BiMgCsBr6 (No. 149) | PET-OMat-S (machine-learned potential) | lowest optical-branch frequency at the BZ center (negative for an imaginary mode): 28.99 cm-1
Ga2TeS (No. 186) | rVV10 | cell volume per atom: 27 A^3/atom
Cd4Zn2Se2Te3S (P1) | LDA (remark: doubtful: it includes the strain energy of another functional's geometry) | E_f: -0.5 eV/atom
BiTi3 (No. 194) | r²SCAN | cell volume per atom: 19 A^3/atom
V2WN (No. 12) | PET-OMat-S (machine-learned potential) | E_f: -0.6 eV/atom
CuLaAs (No. 194) | GGA-PBEsol | bulk modulus B: 97 GPa
Sn2SeS (No. 12) | GGA-PBEsol | E_f: -0.5 eV/atom
BaPb3O4 (I4mm), -0.75% uniaxial strain along [100] | r²SCAN | theoretical band gap Eg: 2.3 eV
zinc-blende mercury(II) selenide (No. 216), (110) in-plane biaxial strain of -2% | PBEsol+D3 | strain-induced change in total energy: 5.024 meV per atom | direction-averaged in-plane stress σip (positive for tension): -1.332 GPa
NbZrN2 (No. 123), +3.38% shear deformation between [110] and [001] | optB88-vdW | density of states N(E) averaged over approximately EF ± 0.2 eV: 0.464 states/eV per atom | avg. Fermi velocity vF: 7.991 10⁵ m/s | strain-induced change in total energy: 3.885 meV per atom | σ_shear: 3.442 GPa
HfTiRuZn (I4/mmm) | HISS | cell volume per atom: 16 A^3/atom
HfMo2Si6 (C222) | vdW-DF-C09 (remark: doubtful: the average over energy may be far from the value at the Fermi level itself, and can even change the other way) | density of states N(E) averaged over approximately EF ± 0.2 eV: 0.284 states/eV per atom
InScMgS4 (No. 74) | GGA-PBEsol | cell volume per atom: 21 A^3/atom
Co2LaAs2 (No. 69) | r2SCAN-L | theoretical band gap Eg: 0.0 eV
strontium metavanadate (No. 12), at 6 GPa | r²SCAN | cell volume per atom: 12 A^3/atom [measured: SrV2O6 (Pnma) at ambient pressure: volume 12.49 Å³/atom (diffraction)]
IrSc2 (No. 139) | optPBE-vdW | density of states N(E) averaged over approximately EF ± 0.2 eV: 1.133 states/eV per atom | avg. Fermi velocity vF: 2.692 10⁵ m/s
GaInZn2Ag4 (No. 65) | r2SCAN+SOC | cell volume per atom: 17 A^3/atom
disodium hexasulfide (No. 44) | MS0 | theoretical band gap Eg: 0.0 eV
AuW (No. 67) | LDA | density of states N(E) averaged over approximately EF ± 0.2 eV: 0.596 states/eV per atom | avg. Fermi velocity vF: 5.118 10⁵ m/s
V2Ru3Zn (P4/mmm), -2.4% uniaxial strain along [001], other dimensions held | r²SCAN | lowest optical-branch frequency at the BZ center (negative for an imaginary mode): 124.3 cm-1
LiScSTe (P3m1) | r²SCAN | ε(0): 14
silver(I) selenate (No. 70) | GW (G0W0@r2SCAN) | theoretical band gap Eg: 2.1 eV
InHfTe2 (No. 166) | r2SCAN+SOC (remark: doubtful: it includes the strain energy of another functional's geometry) | E_f: -0.6 eV/atom
BiAu4In4Sb3 (No. 215) | AM05 | E_f: -0.1 eV/atom